Cu2HfS3(010) slab in P21/m, #11, 9.1 Å thick
functional: HISS
theoretical smallest direct gap: 1.507 eV

KNa2P in Fm-3m, #225
functional: HSE
theoretical smallest direct gap: 1.716 eV

InGa5Se5S in Cm, #8, atomically thin sheet, 1 monolayer
functional: r²SCAN+D3(BJ)
theoretical smallest direct gap: 2.557 eV

perovskite cadmium metastannate(100) slab, 8.4 Å thick
functional: GGA-PBEsol
theoretical smallest direct gap: 0.958 eV
measured: bulk CdSnO3 (Pnma): band gap = 3.0 eV (powder)

CsRbHOCl in Cm, #8
functional: PBEsol+D3(BJ)
theoretical smallest direct gap: 3.171 eV

CsLiTlBi(11-20) slab in R3m, #160, 9.8 Å thick
functional: HSE
theoretical smallest direct gap: 0.897 eV

CaPS3 in R-3, #148, atomically thin sheet, 4L
functional: HSE06+D3
theoretical smallest direct gap: 3.963 eV

BaNCOI in Pnma, (001) surface, 5.9 Å film
functional: HSE12s
theoretical smallest direct gap: 5.285 eV

lanthanum indate (LaInO3) in P21/m, #11, (010) surface plane, 4.1 Å thick
functional: HSE
theoretical smallest direct gap: 4.201 eV

ordered AlAs0.25Sb0.75(11-20) slab in P3m1, #156, 6.4 Å thick
functional: HSE
theoretical smallest direct gap: 1.220 eV

Ba3Se2Po in P-3m1, (10-10) surface, 12.3 Å film
functional: HSE
theoretical smallest direct gap: 1.947 eV

LiRaAgAs2(100) slab in I-4m2, #119, 9.2 Å thick
functional: HISS
remark: doubtful
theoretical smallest direct gap: 0.374 eV

β-NaFeO2-type lithium indium sulfide(100) slab, 10.3 Å thick
functional: r²SCAN
theoretical smallest direct gap: 2.152 eV
measured: bulk LiInS2 (Pna21): band gap = 3.59 eV (298 K)

CsHg2GaTe4 in I222, (001) surface, 9.4 Å film
functional: GGA-PBEsol
theoretical smallest direct gap: 1.499 eV

LaSe2 in Immm, (100) surface, 4.3 Å film
functional: GW (G₀W₀@r²SCAN)
theoretical smallest direct gap: 3.961 eV

HfSnS4 in Pmc21
functional: HSE06+D3
theoretical smallest direct gap: 1.877 eV

ScInSe2(11-20) slab in R-3m, #166, 9.6 Å thick
functional: HSE
theoretical smallest direct gap: 1.350 eV

AgIn2SbTe2(100) slab in Cmc21, #36, 13.7 Å thick
functional: HISS
theoretical smallest direct gap: 1.071 eV

Cu2CrS4 in P-42m, #111, atomically thin sheet, 1 monolayer
functional: HISS
theoretical smallest direct gap: 1.927 eV

TiPtSe4 in C2/m, #12
functional: HSE06+D3
theoretical smallest direct gap: 1.136 eV

Ti2Pt3Se10 in C2/m, #12, atomically thin sheet, 2L
functional: r²SCAN+D3(BJ)
theoretical smallest direct gap: 0.287 eV

TaPtAl in F-43m, #216
functional: HSE
theoretical smallest direct gap: 1.210 eV

SrTeO4 in P2/c, (010) surface, 6.0 Å film
functional: HSE
theoretical smallest direct gap: 3.938 eV

yttrium sesquiselenide (Y2Se3) in C2/c, #15, (010) surface plane, 12.0 Å thick
functional: WC
theoretical smallest direct gap: 1.894 eV

Na2LiPSe4(100) slab in I-4, #82, 7.1 Å thick
functional: HSE
theoretical smallest direct gap: 2.955 eV

CsKNa2Te2 in P-3m1, (10-10) surface, 4.6 Å film
functional: HSE12
theoretical smallest direct gap: 1.794 eV

silicon phosphide (SiP) in R-3m, #166
functional: HISS
theoretical smallest direct gap: 3.179 eV
measured: SiP (Cmc21): band gap = 1.71 eV

Bi3InSb2Te9 in Cm, #8
functional: HSE06+D3(BJ)
theoretical smallest direct gap: 0.879 eV
hole mass (harmonic mean over directions): 0.284 m_e

ordered In0.8Ga0.2P(100) slab in I-4m2, #119, 8.2 Å thick
functional: r²SCAN
theoretical smallest direct gap: 1.585 eV
measured: bulk In0.8Ga0.2P (alloy, F-43m): band gap = 1.54 eV (single crystal, 300 K, direct, absorption)

LuBiO3 in R3c, (11-20) surface, 8.8 Å film
functional: HISS
theoretical smallest direct gap: 4.165 eV

SnSi8C in Cm, (010) surface, 3.7 Å film
functional: HISS
theoretical smallest direct gap: 1.713 eV

AgTlI2 in I4/mcm, (100) surface, 8.2 Å film
functional: HSE
theoretical smallest direct gap: 2.533 eV